{"formula": "ordered Ta0.5Nb0.5N", "sg": "P4/mmm, tetragonal", "xc": "DFT-LDA", "atomic volume [A^3/atom]": 10.2}
{"formula": "Co6HfZr2Si6", "sg": "C2/m", "case": "-1.6% biaxial strain in the (001) plane", "xc": "GGA-PBEsol", "atomic volume [A^3/atom]": 12.8}
{"formula": "Ca2In2O5", "sg": "Ima2, orthorhombic", "case": "+0.5% biaxial strain in the (001) plane", "xc": "GGA-PBE", "atomic volume [A^3/atom]": 14.7}
{"formula": "ordered Mg0.8Zn0.2O", "sg": "R-3m, rhombohedral", "case": "-1.5% biaxial strain in the (10-10) plane", "xc": "SevenNet-l3i5+D3(BJ) (machine-learned potential)", "atomic volume [A^3/atom]": 9.2}
{"formula": "Bi2WO6", "sg": "Cmce, orthorhombic", "xc": "r2SCAN meta-GGA", "atomic volume [A^3/atom]": 13.5, "observed": "Bi2WO6 (Pca21): volume 13.53 Å³/atom (296 K, diffraction)"}
{"formula": "beta-MnNi", "xc": "r2SCAN meta-GGA", "atomic volume [A^3/atom]": 12.5, "observed": "volume 13.23 Å³/atom (diffraction)"}
{"formula": "ordered Sn0.25Si0.25Ge0.5", "sg": "Fmm2, orthorhombic", "case": "+1% biaxial strain in the (001) plane", "xc": "GGA-PBEsol", "atomic volume [A^3/atom]": 26.5}
{"formula": "Cd3Se2Te", "sg": "P-3m1, trigonal", "xc": "PET-OMat-S (machine-learned potential)", "atomic volume [A^3/atom]": 25.4}
{"formula": "ordered Sn0.25Si0.75C", "sg": "Amm2, orthorhombic", "case": "-0.8% uniaxial strain along [100]", "xc": "r2SCAN meta-GGA", "atomic volume [A^3/atom]": 11.6}
{"formula": "ordered NiGe0.5Si0.5", "sg": "P21, monoclinic", "xc": "GGA-PBE", "atomic volume [A^3/atom]": 12.6}
{"formula": "ordered Sn0.5Si0.5O2", "sg": "P21/c, monoclinic", "xc": "r2SCAN meta-GGA", "atomic volume [A^3/atom]": 9.8}
{"formula": "W2C", "sg": "P-31m", "xc": "r2SCAN meta-GGA", "atomic volume [A^3/atom]": 12.5}
{"formula": "CoPdSi", "sg": "F-43m, cubic", "xc": "GGA-PBE", "atomic volume [A^3/atom]": 13.9}
{"formula": "BaSrAs", "sg": "I4/mmm", "xc": "GGA-PBEsol", "atomic volume [A^3/atom]": 32.8}
{"formula": "Co3Cu3Sn2", "sg": "Pmm2, orthorhombic", "xc": "GGA-PBEsol", "atomic volume [A^3/atom]": 12.9}
{"formula": "Ta5WC6", "sg": "C2/m, monoclinic", "xc": "PET-OMat-S (machine-learned potential)", "atomic volume [A^3/atom]": 11.1}
{"formula": "CrMo3O12", "sg": "Pm, monoclinic", "xc": "rVV10", "atomic volume [A^3/atom]": 12.7}
{"formula": "TiSiO4", "sg": "F-43m, cubic", "xc": "GGA-PBE", "remark": "doubtful", "atomic volume [A^3/atom]": 21.1}
{"formula": "Al2SSe2", "sg": "P3m1, trigonal", "case": "at 3 GPa", "xc": "PBE+D3(BJ)", "atomic volume [A^3/atom]": 19.0}
{"formula": "ordered In0.5Ga0.5As0.5Sb0.5", "sg": "R3m, rhombohedral", "case": "+2.4% biaxial strain in the (0001) plane", "xc": "MACE-MPA-0 (machine-learned potential)", "atomic volume [A^3/atom]": 31.2}
{"formula": "ordered Hf0.25Zr0.25Ti0.5O2", "sg": "P2, monoclinic", "case": "+1.5% uniaxial strain along [010]", "xc": "PET-OMat-S (machine-learned potential)", "atomic volume [A^3/atom]": 11.7}
{"formula": "Cs2SnI6", "sg": "Fm-3m, cubic", "case": "-1% uniaxial strain along [001]", "xc": "PET-OMAD-S (machine-learned potential)", "atomic volume [A^3/atom]": 42.5, "observed": "unstrained Cs2SnI6 (Fm-3m): volume 43.67 Å³/atom (293 K, diffraction)"}
{"formula": "ordered GaSb0.25As0.75", "sg": "P-43m, cubic", "xc": "GGA-PBEsol", "atomic volume [A^3/atom]": 24.1}
{"formula": "NiSi2", "sg": "Fm-3m", "case": "-4.5% uniaxial strain along [001]", "xc": "PET-OMAD-S (machine-learned potential)", "atomic volume [A^3/atom]": 12.9, "observed": "unstrained NiSi2 (Fm-3m): volume 13.17 Å³/atom (diffraction)"}